DFT results

crystal, space group, case, measured, theory, remark, calculated E_g^dir [eV]
1T-PtS2, P-3m1, -, -, "r2SCAN+rVV10, corrected for spin-orbit coupling", -, 1.08
tetragonal Nd10OSe14, #142, -, -, LDA, 4f levels left out, 1.28
akimotoite (MgSiO3), R-3, -, "MgSiO3 (enstatite, Pbca): band gap 8.8 eV (300 K, normal-incidence specular reflectance)", PBE0, -, 9.05
fluorite TbO2, Fm-3m, 4f electrons in the valence, "optical gap 2.0 eV (for charge transfer from O 2p to Tb 4f, at an unstated temperature, by diffuse reflectance)", PBE0, -, 3.44
γ-Ag2WO4, #227, -, "band gap 3.21 eV (powder, diffuse reflectance)", vdW-DF3-opt2, -, 1.55
rock-salt NaCl, #225, -, band gap 9.1 eV, SCAN, -, 6.04
jalpaite Ag3CuS2, -, structure relaxed at the r²SCAN level, "optical gap 1.05 eV (at room temperature, by diffuse reflectance, on a powder)", an optimally tuned hybrid with spin-orbit coupling, -, 0.95
hexagonal Bi3(TeO6)(BO3), #173, -, -, "HSE06, corrected for spin-orbit coupling", -, 3.77
monoclinic MnSiO3, #14, -, -, HSE06+D3, D3 may have made this false, 4.31
rhombohedral Li2BeF4, #148, -, -, HSE, -, 9.96
MnGeP2, I-42d, on the r2SCAN structure, -, r2SCAN0, -, 3.24
orthorhombic KVO3, #57, -, "band gap 3.1 eV (powder, 295 K, diffuse reflectance)", B3LYP, -, 4.99
monoclinic K3Nb2AsSe11, #9, geometry optimized at the r²SCAN+rVV10 level, -, LAK, -, 1.67
LiGaSe2, Pna21, on the r2SCAN structure, "band gap 3.3 eV (powder, diffuse reflectance)", B3LYP, -, 3.48
stephanite (Ag5SbS4), -, structure relaxed at the r²SCAN level, "band gap 1.62 eV (stephanite, powder, diffuse reflectance spectroscopy)", an optimally tuned hybrid with spin-orbit coupling, -, 1.60
monoclinic BiCdO2Cl, #11, geometry optimized at the r²SCAN+rVV10 level, -, QSGW with the vertex, -, 5.27
Rb3Ta2AsS11, Cc, on the r2SCAN+rVV10 structure, "optical gap 2.21 eV (powder, electronic absorption spectroscopy)", an optimally tuned hybrid with spin-orbit coupling, -, 3.37
Pb3(B3O7)(NO3), Pnma, -, -, HSE, -, 4.57
tetragonal InPS4, #82, -, band gap 3.44 eV, optB86b-vdW, -, 2.37
orthorhombic Cu2CdGeS4, -, -, band gap 2.05 eV (orthorhombic), HSE, -, 1.72
MgS, F-43m, on the r2SCAN structure, -, G₀W₀@r2SCAN, -, 5.55
orthorhombic BaFeF4, #36, -, -, HSEsol, -, 3.80
B1 LiBr, -, structure relaxed at the r²SCAN level, "band gap 7.6 eV (rock salt, mostly low-temperature values)", LAK, -, 6.32
CaC2, I4/mmm, -, -, BEEF-vdW, -, 2.61